Li2BiNbO6 in Fm-3m by revTPSS → theoretical electronic band gap 0.94 eV
cubic Sb2PAs in P213, #198 by HSEsol → theoretical electronic band gap 0.00 eV
6H-SiC, input structure in space group P63mc by HSE06@PBE → theoretical electronic band gap 2.93 eV; vs experiment: band gap = 2.9 eV (6H)
calcite-type VBO3 in R-3c, #167, -1% (0001) biaxial strain by SCAN → theoretical electronic band gap 0.48 eV
monoclinic RuCoNi2Si8 in P2/m, #10 by WC → theoretical electronic band gap 0.00 eV
rhombohedral BiSbTe3 in R3m, #160 by r2SCAN0 → theoretical electronic band gap 0.90 eV
monoclinic SnSi5C6 in C2, #5, +0.8% (100) biaxial strain by GLLB-SC → theoretical electronic band gap 2.59 eV
trigonal CdHgZnS3 in P3m1, #156 by HSE06 hybrid DFT → theoretical electronic band gap 1.61 eV
tetragonal CaGaN in P4/nmm, #129, +0.8% (001) biaxial strain by DFT (PBE) → theoretical electronic band gap 0.00 eV
trigonal TaSnPtS6 in P3m1, #156, under 3 GPa by r2SCAN meta-GGA → theoretical electronic band gap 0.00 eV
rhombohedral W4SeS7 in R3m, #160, +0.5% (0001) biaxial strain by HSE06@PBE → theoretical electronic band gap 1.37 eV
trigonal Cd6SSe5 in P3m1, #156, [0001]–[11-20] shear strain: +3.38% by PBE+D4 → theoretical electronic band gap 0.59 eV
cubic BaF2 in Fm-3m, #225, lattice parameters set to SrF2 values by r2SCAN+rVV10 → theoretical electronic band gap 7.76 eV; vs experiment: unstrained BaF2 (fluorite, Fm-3m): band gap = 10.59 eV (low temperature)
monoclinic Ge4STe3 in Pm, #6, +2% strain along the [001] axis, no transverse cell relaxation by optB88-vdW → theoretical electronic band gap 0.30 eV
PtZrS4, two-dimensional (2D) nanosheet by HSE06@PBE → theoretical electronic band gap 1.95 eV
antiperovskite Ca3PbO in Pm-3m, #221 by HSE06 hybrid DFT → theoretical electronic band gap 0.39 eV
cubic BaSnO3 by DFT (PBEsol) → theoretical electronic band gap 0.85 eV; vs experiment: band gap = 2.99 eV (cubic perovskite, single crystal, 298 K, indirect, melt-grown, undoped, optical absorption)
trigonal PbHgSeTe in P3m1, #156 by r2SCAN meta-GGA → theoretical electronic band gap 0.24 eV
orthorhombic WTi3O8 in C222, #21 by DFT (PBEsol) → theoretical electronic band gap 0.00 eV
SnBiSbTe4, sheet by PBEsol+SOC → theoretical electronic band gap 0.28 eV
HfSi3O8 in C2 by HSE06 hybrid DFT → theoretical electronic band gap 6.85 eV
trigonal TiPtSSe3 in P3m1, #156 by HSE06 hybrid DFT → theoretical electronic band gap 0.00 eV
monoclinic GaAl2P3 in Cm, #8 by HSE06@PBE → theoretical electronic band gap 2.39 eV
rhombohedral PbSi4C3Ge2 in R3m, #160, under 2 GPa by r2SCAN+rVV10 → theoretical electronic band gap 0.00 eV
tetragonal ScGaB2N4 in P-42m, #111 by r2SCANh → theoretical electronic band gap 3.45 eV
MoTe2, two-dimensional (2D) nanosheet by HSE06 hybrid DFT → theoretical electronic band gap 1.77 eV
Al3P2N, two-dimensional (2D) nanosheet by DFT (PBE) → theoretical electronic band gap 1.90 eV
BaSrPt2O6 in P-6m2, at 5 GPa by optB88-vdW → theoretical electronic band gap 1.63 eV
InSb, -1% (111) biaxial strain by DFT-LDA → theoretical electronic band gap 0.00 eV; vs experiment: unstrained InSb (zincblende, F-43m): band gap = 0.18 eV (298 K)
tetragonal HfZrSe4 in I-4m2, #119, +3% strain along the [001] axis, no transverse cell relaxation by HSEsol (remark: doubtful: the step to a band edge, which was taken from another method's bands, may not hold here) → theoretical electronic band gap 0.50 eV
hexagonal ZnTe in P63mc, #186 by HSE06@PBE → theoretical electronic band gap 2.24 eV; vs experiment: ZnTe (F-43m): band gap = 2.26 eV (bulk)
CdZnSSe in R3m by PBE0 → theoretical electronic band gap 2.45 eV; vs experiment: Cd0.5Zn0.5S0.5Se0.5 (wurtzite, P63mc): band gap = 2.43 eV (film, 300 K, optical transmission)